Calculated properties

In5PAs2Sb2 (R3m), -3% biaxial strain in the (0001) plane | PBE | strain normal to the (0001) plane: 1.776 %
LaTiO2S (P4/mmm) | SevenNet-0 (machine-learned potential) | shear modulus (Hill average): 53.98 GPa | Young's modulus (Hill average): 143.8 GPa | elastic constant C11: 280.4 GPa | elastic constant C12: 159.9 GPa | elastic constant C13: 61.40 GPa | elastic constant C33: 208.7 GPa
BaSrZr2S6 (P-6m2, No. 187) | PET-OMAD-S (machine-learned potential) (remark: without LO-TO splitting) | highest zone-center phonon: 371 cm-1
MgCd2 (C2/m), +2% biaxial strain in the (001) plane | PBEsol | volume: 21 Å³/atom
RbBr2F (P4/mmm, No. 123) | PBE | formation energy: -1.4 eV/atom
sphalerite (ZnS) | MACE-MPA-0 (machine-learned potential) | energy relative to the P63mc structure: -1.24 meV/atom
Ru6Ge2Si (P-6) | PET-OMat-S (machine-learned potential) | volume: 14 Å³/atom
In3Ga4AlAs8 (Pm) | PET-OMat-S (machine-learned potential) | elastic Debye temperature: 283.0 K
ordered TiSe1.5S0.5, ultrathin sheet, isotropic in-plane strain of +4.5% | PBE+rVV10L | energy relative to the unstrained cell: 40.42 meV/atom | mean in-plane stress, positive in tension: 3.860 N/m
Fe2CoPd5 (P4/mmm) | PET-OMat-S (machine-learned potential) | lowest optical phonon at the zone centre (negative if imaginary): 72.73 cm⁻¹
Cs2TiCl6 (Fm-3m), at 4.5 GPa | TASK | electron effective mass: 2.37 m_e
Sc2PBr2Cl (Pmmm, No. 47), -1% (010) biaxial strain | PET-OMat-S (machine-learned potential) | volume: 24 Å³/atom
CaTl2Si2 (P4mm), +0.5% biaxial strain in the (110) plane | PBE (remark: doubtful) | density of states within about 0.2 eV of the Fermi level: 0.271 states/eV per atom
Zr2Al (I4/mcm), -0.8% biaxial strain in the (001) plane | PET-OMat-S (machine-learned potential) | volume: 21 Å³/atom
α-Ga4GeO8, -2% (010) biaxial strain | PBEsol | longest distance from Ga to its first shell of neighbours: 2.043 Å | strain normal to the (010) plane: 1.321 %
NiSi (P4/mmm) | LDA | formation energy: -0.4 eV/atom [experimental value: NiSi (Pnma): formation enthalpy -83.9 kJ/mol (298 K)]
MnFeCo6 (P4/mmm), -0.8% biaxial strain in the (110) plane | PBE (remark: doubtful) | magnetic moment: 0.9 μB/atom
ordered Mg0.75Zn0.25Se (P3m1, No. 156) | revTPSS | computed smallest direct gap: 2.204 eV
BiSbTe2 (P3m1, No. 156), -1.2% (0001) biaxial strain | PBE+D3(BJ) | strain normal to the (0001) plane: 1.368 %
ordered GaP0.6As0.4 (R3m, No. 160) | PBE | hole mass (harmonic mean over directions): 0.147 m_e
ZrMoN2 (P-3m1) | PBEsol | lattice constant a: 2.938 Å | lattice constant c: 5.810 Å | density: 8.229 g/cm³ | mean distance to the nearest neighbour: 2.207 Å
BN (F-43m, No. 216), (111) in-plane biaxial strain of +3%, no out-of-plane cell relaxation | GW (G0W0 from PBE) | computed band gap: 5.9 eV [experimental value: unstrained BN (zincblende, F-43m): band gap 6.2 eV (298 K)]
Co3InPbS2 (R-3m) | LDA (remark: doubtful: the gap is so narrow that the bands may be crossed or inverted) | computed band gap: 0.1 eV
ordered Ge0.75Si0.25O2 (P2, No. 3), -1% (001) biaxial strain | r²SCAN | volume: 9 Å³/atom
Hf2Zr3N5 (C2/m), +1.2% biaxial strain in the (010) plane | PBEsol | volume: 12 Å³/atom
YAlO3 (R-3c) | LDA | volume: 10 Å³/atom [experimental value: YAlO3 (P63/mmc): volume 12.34 Å³/atom (diffraction)]
Ba3HfZr2O9 (Cmmm, No. 65), +3% (001) biaxial strain | PET-OMAD-S (machine-learned potential) | energy relative to the unstrained cell: 25.97 meV/atom | mean in-plane stress, positive in tension: 8.953 GPa
ordered Ga0.5Al0.5As (P3m1, No. 156) | r²SCAN | volume: 23 Å³/atom
NbGe2Sb (R3m) | PBE | formation energy: 0.1 eV/atom
Ca2TiSnO6 (P4/mmm, No. 123) | PBE | volume: 13 Å³/atom
Bi2ScFeO6 (R3, No. 146), +2% (11-20) biaxial strain | PBEsol | lattice constant c: 14.35 Å | density: 7.711 g/cm³ | mean distance to the nearest neighbour: 2.053 Å | shortest distance from Sc to its first shell of neighbours: 2.037 Å | longest distance from Sc to its first shell of neighbours: 2.225 Å | strain normal to the (11-20) plane: -1.650 %
NaSn2As2 (R-3m), +1.5% biaxial strain in the (0001) plane, other dimensions held | r²SCAN | density of states within about 0.2 eV of the Fermi level: 0.316 states/eV per atom | energy relative to the unstrained cell: 4.432 meV/atom | mean in-plane stress, positive in tension: 1.763 GPa